How well do first-principles methods describe SrCd2Br6·8H2O (P21212)?

### Volume
| source | value | notes |
|---|---|---|
| r²SCAN+rVV10 | 13.12 Å³/atom | calculated |
| lab | 13.69 Å³/atom | 293 K, diffraction |